TiHf$_{2}$SiC$_{4}$ (P3m1), Nb atom occupying a Ti lattice site ($\mathrm{Nb_{Ti}}$), 1 out of 4 by r²SCAN → lattice parameter along the a axis 3.398 Å, lattice parameter c 11.10 Å, avg. dopant–NN distance (4 neighbors) 2.049 Å, volume change per atom 0.411 %
Al8P5Sb3 (Amm2), Si substituting for P (site 1 of 4), 1 in 20 by r²SCAN → lattice parameter along the a axis 4.037 Å, cell parameter along the b axis 8.124 Å, lattice parameter c 23.06 Å, avg. dopant–NN distance (4 neighbors) 2.417 Å, volume change per atom 0.310 %
SrSnO$_{3}$ (strontium stannate) (R$\bar{3}$c) by PBEsol+D3(BJ) (remark: doubtful: it includes the strain energy of another functional's geometry) → heat of formation -2.4 eV atom⁻¹
MoNb$_{6}$TaC$_{4}$ (P3m1) by HSE12s → DOS within ~0.4 eV of E$_{F}$ 0.296 states/eV per atom
Ba3NiGe2O8 (P-3m1), Al substituting for Ge, 1 in 4 by PBEsol → largest single-site spin moment (m$_{max}$) 1.813 Bohr magnetons
Ba2ScRuO6 (Fm-3m), neutral Ba interstitial, 30-atom cell by r²SCAN (remark: not the ground state) → total magnetization of the cell 7 Bohr magnetons, largest single-site spin moment (m$_{max}$) 1.642 Bohr magnetons
BiIn$_{3}$Ag$_{2}$(110) surface (Fmm2), 9.9 Å thick layer by HSE06 → electron work function 4.0 eV
PtRuBaO$_{6}$(11$\bar{2}$0) surface (P312), 7.9 Å thick layer by PBEsol → DOS within ~0.2 eV of E$_{F}$ 0.509 states/eV per atom, spin polarization near the Fermi level -11.48 %, largest single-site spin moment (m$_{max}$) 0.598 Bohr magnetons
Al$_{2}$Ti$_{6}$O (Fm$\bar{3}$m), neutral O vacancy defect ($\mathrm{Vac_{O}}$), relative to the pure elements, supercell of 36 atoms by r2SCAN+D3(BJ)-ATM → formation energy E$_{f}$ 6.2 eV
AlGaCu(100) surface (P4/nmm), 22.4 Å thick layer by HSE06 → DOS within ~0.2 eV of E$_{F}$ 0.289 states/eV per atom
Cr3Si-type triniobium aluminide, Cd atom occupying an Al lattice site ($\mathrm{Cd_{Al}}$), doped with 12.5% cadmium by HSE06 → DOS within ~0.4 eV of E$_{F}$ 0.941 states/eV per atom
AgYCaTe$_{3}$ (Cmcm) by PBEsol → m$_{e}$* 0.58 mₑ
La$_{4}$O (Pm$\bar{3}$m) by WC → DOS within ~0.4 eV of E$_{F}$ 1.160 states/eV per atom
β-bismuth niobate by r2SCANh → theoretical widest gap in the density of states around E$_{F}$ 3.820 eV, theoretical occupied-unoccupied gap 3.820 eV [experiment: optical gap 3.36 eV (at an unstated temperature, by diffuse reflectance, on a polycrystal)]
6R-tantalum diselenide, P atom occupying a Se lattice site ($\mathrm{P_{Se}}$) (site 4 of 4), doped with 6.25% phosphorus by rVV10 (remark: doubtful: the cells may differ in a second way, such as a distortion that only some of them made, so their differences needn't come from the stated change) → DOS within ~0.4 eV of E$_{F}$ 0.547 states/eV per atom
Pt$_{3}$SrSi$_{2}$(10$\bar{1}$0) surface (P6$_{3}$/mmc), 3.6 Å thick layer by HSE06 → DOS within ~0.2 eV of E$_{F}$ 0.552 states/eV per atom
HgCd$_{5}$Te$_{6}$ (P31m) by r²SCAN → ρ 5.985 g cm⁻³, average distance from each atom to its closest neighbor 2.840 Å, lattice parameter along the a axis 8.025 Å, lattice parameter c 7.603 Å, average distance from Hg to its 4 nearest neighbors 2.849 Å, average distance from Cd to its 4 nearest neighbors 2.840 Å
YTe$_{2}$(100) surface (P4/nmm), 19.7 Å thick layer by optPBE-vdW (remark: doubtful) → DOS within ~0.2 eV of E$_{F}$ 0.247 states/eV per atom
rock-salt nickel oxide by PBEsol (remark: not the ground state; doubtful: the moment doesn't fit the electron count, so bands are partly filled on this k-mesh) → DOS within ~0.4 eV of E$_{F}$ 0.861 states/eV per atom, spin polarization near the Fermi level -20.36 %, largest single-site spin moment (m$_{max}$) 0.998 Bohr magnetons [experiment: ordered moment 1.77 μB (rocksalt (cubic), antiferromagnetic, for Ni)]
Mn2Fe3Pd (C2/m), (010) surface, 5.3 Å film by HSE06 (remark: doubtful) → electron work function 4.0 eV
ScAgZrSe4 (Imma), Te substituting for Se (next to 1 Ag, 2 Sc and 1 Zr), 1 in 32 by HSE12 → theoretical widest gap in the density of states around E$_{F}$ 1.264 eV, theoretical occupied-unoccupied gap 1.264 eV
Cu2ZnSiS4 (Pc), Ga substituting for Si, 1 in 4 by r²SCAN → substitution energy E$_{sub}$ 0.2 eV
MoV$_{2}$Ge$_{6}$(001) surface (C222), 19.7 Å thick layer by PBEsol → net magnetic moment μ 0.1 Bohr magnetons per atom
Ga$_{4}$Au$_{3}$Sr$_{2}$Sb (C222), Li atom occupying a Ga lattice site ($\mathrm{Li_{Ga}}$) (site 2 of 3), 1 out of 12 by HSE06 → DOS within ~0.4 eV of E$_{F}$ 0.349 states/eV per atom
ordered GeS$_{0.5}$Se$_{0.25}$Te$_{0.25}$ (Cc), I atom occupying a Te lattice site ($\mathrm{I_{Te}}$), 1 out of 4 by LDA (remark: doubtful: it includes the strain energy of another functional's geometry) → substitution energy E$_{sub}$ -0.1 eV
ZrHfCN (I$\bar{4}$m2), P atom occupying a C lattice site ($\mathrm{P_{C}}$), 1 out of 8 by optB88-vdW → DOS within ~0.4 eV of E$_{F}$ 0.261 states/eV per atom
Zn$_{6}$AgAu$_{8}$, thin film exposing the (0001) face, thickness ≈ 11 Å, indices referred to the ordered cell by HSE06 (remark: doubtful: the k-mesh, or the interpolation on it, may be too coarse) → electron work function 4.6 eV
AuLaS$_{2}$ (Pbcm), As atom occupying a S lattice site ($\mathrm{As_{S}}$) (5-fold site), 1 out of 16 by PBEsol+D3(BJ) (remark: doubtful) → total magnetization of the cell 0.340 Bohr magnetons, largest single-site spin moment (m$_{max}$) 0.096 Bohr magnetons
ordered AlP$_{0.4}$Sb$_{0.6}$ (Imm2), neutral P-on-Sb antisite defect ($\mathrm{P_{Sb}}$) (site 1 of 2), relative to the pure elements, supercell of 30 atoms by PBEsol+D3(BJ) (remark: doubtful: it includes the strain energy of another functional's geometry) → formation energy E$_{f}$ -0.6 eV
KSO4 (P-1), neutral O interstitial, 24-atom cell, from the pure elements by PBEsol → formation energy E$_{f}$ 0.6 eV
NbK$_{3}$Se$_{2}$Te$_{2}$ (Fmm2), neutral K vacancy defect ($\mathrm{Vac_{K}}$) (next to 4 Se and 2 Te), supercell of 32 atoms by HSE06 → theoretical widest gap in the density of states around E$_{F}$ 1.990 eV, theoretical occupied-unoccupied gap 0.000 eV
MnSbTe (P3m1), sheet, 1 layer by rVV10 → net magnetic moment μ 0.9 Bohr magnetons per atom